Simulation summary

Compound & Symmetry & System & Functional & Remark & Result & lab value \\
\hline
Hg$_{4}$ZnTe$_{5}$ (mercury zinc telluride) & No. 8 & neutral vacant Hg site (site 4 of 4), pure-element reservoirs, 30-atom supercell & DFT (PBEsol) & doubtful: it includes the strain energy of another functional's geometry & E$_{form}$ 1.80 eV & - \\
LiNbO3-type manganese metastannate & - & Ge on the Sn site, 1 of 8 replaced & r2SCAN meta-GGA & doubtful: it includes the strain energy of another functional's geometry & substitutional energy 0.59 eV & - \\
W$_{3}$MoS$_{6}$Se$_{2}$ & No. 8 & two-dimensional crystal, 1-layer-thick film & HSE03 & - & calculated smallest valence-to-conduction band gap at the same k-point 2.136 eV & - \\
D022 NbAl3 & I4/mmm & (100) surface, 5.7 Å film & optB88-vdW & doubtful: it includes the strain energy of another functional's geometry & surface energy 2.07 J/m² & - \\
HfZr$_{2}$CN$_{2}$ & No. 156 & neutral vacant Hf site, pure-element reservoirs, 24-atom supercell & DFT (PBE) & doubtful: it includes the strain energy of another functional's geometry & E$_{form}$ 5.11 eV & - \\
cubic aluminum nitride & No. 216 & neutral vacant N site, 54 atoms/cell & r²SCAN+rVV10 & - & cell spin magnetic moment 1 μ_B; maximum local spin moment 0.016 μ_B & - \\
Al2InGaTeSe3 & Cm & sheet, 4 layers & PBE+D3(BJ) & - & cleavage energy E$_{cl}$ 0.30 J/m² & - \\
barium disilicide (BaSi$_{2}$) & No. 212 & - & PET-MAD-S 1.6 (machine-learned potential) & - & bulk modulus 53 GPa & BaSi2 (Pnma): bulk modulus = 27.9 GPa \\
vacancy-ordered double perovskite cesium hexaiodostannate & - & (111) slab, 20.9 Å thick film & revPBE+D3(BJ) & doubtful: the gap is so narrow that the bands may be crossed or inverted & calculated energy band gap 0.10 eV & - \\
silver indium telluride (AgInTe$_{2}$) & No. 122 & (110) slab, 7.0 Å thick film & PET-MAD-S 1.6 (machine-learned potential) & - & surface energy 0.28 J/m² & - \\
MoAlB MAB phase & - & (001) slab, 4.6 Å thick film & DFT (PBEsol) & - & density of states within about 0.2 eV of the Fermi energy 0.666 states/eV per atom & - \\
W2MoN3 & P-6m2 & neutral C interstitial, 24-atom cell, from the pure elements & DFT (PBEsol) & doubtful: it includes the strain energy of another functional's geometry & E$_{form}$ 4.09 eV & - \\
MnFeTe2 & P-3m1 & (10-10) surface, 14.4 Å film & DFT-LDA & - & density of states within about 0.2 eV of the Fermi energy 0.842 states/eV per atom; spin polarization near the Fermi level -13.58 %; maximum local spin moment 3.521 μ_B & - \\
rock-salt indium(III) nitride & No. 225 & (001) slab, 13.9 Å thick film & PET-MAD-S 1.6 (machine-learned potential) & - & surface energy 0.95 J/m² & - \\
ferroelectric orthorhombic hafnia & - & - & PBE0@PBE & - & calculated largest E$_{g}$ near the Fermi energy 6.985 eV; calculated ε(lowest unoccupied) − ε(highest occupied) 6.985 eV & HfO2 (phase not stated): band gap = 5.68 eV \\
NbC & - & (001) film, about 9 Å thick, with Cr for the outermost Nb & DFT (PBEsol) & - & density of states within about 0.2 eV of the Fermi energy 0.602 states/eV per atom; spin polarization near the Fermi level 45.00 %; maximum local spin moment 1.853 μ_B & - \\
scheelite-type lutetium orthovanadate & No. 88 & neutral vacant O site, 24 atoms/cell & AM05 & - & cell spin magnetic moment 1.998 μ_B; maximum local spin moment 1.425 μ_B & - \\
ScInN2 & R-3m & neutral N vacancy, 28-atom cell, from the pure elements & RPBE & doubtful: it includes the strain energy of another functional's geometry & E$_{form}$ 2.78 eV & - \\
trigonal MoVSSe₃ & P3m1, #156 & P_Se (site 1 of 3), 8.33% P doping, -1% biaxial strain in the (0001) plane & DFT-LDA & - & density of states within about 0.4 eV of the Fermi energy 0.516 states/eV per atom; spin polarization near the Fermi level -12.23 %; cell spin magnetic moment 2.325 μ_B; maximum local spin moment 0.670 μ_B & - \\
magnesium germanium nitride (MgGeN$_{2}$) & No. 156 & (11$\bar{2}$0) slab, 4.8 Å thick film & PET-OMat-S (machine-learned potential) & - & surface energy 1.24 J/m² & - \\
zinc-blende GaAs & F-43m & Si substituting for As, 12.5% Si & DFT (PBEsol) & - & calculated largest E$_{g}$ near the Fermi energy 0.317 eV; calculated ε(lowest unoccupied) − ε(highest occupied) 0.000 eV & undoped GaAs (zincblende, F-43m): band gap = 1.41 eV (300 K, variable-angle spectroscopic ellipsometry) \\
Mg2ZnCd3O6 & Cm & - & SevenNet-0 (machine-learned potential) & - & bulk modulus 104 GPa & - \\
BeZnSTe & No. 8 & (010) slab, 5.8 Å thick film & DFT (PBEsol) & - & average nearest-neighbor distance 2.217 Å; slab thickness between the outermost nuclei 4.538 Å; shortest interatomic distance d$_{min}$ 2.027 Å & - \\
Ga6P3Sb2As & P1 & neutral As-on-Sb antisite, 48-atom cell & DFT (PBE) & doubtful: it relaxed to a cell whose proportions differ from the given one's by over 8% & calculated largest E$_{g}$ near the Fermi energy 0.229 eV; calculated ε(lowest unoccupied) − ε(highest occupied) 0.229 eV & - \\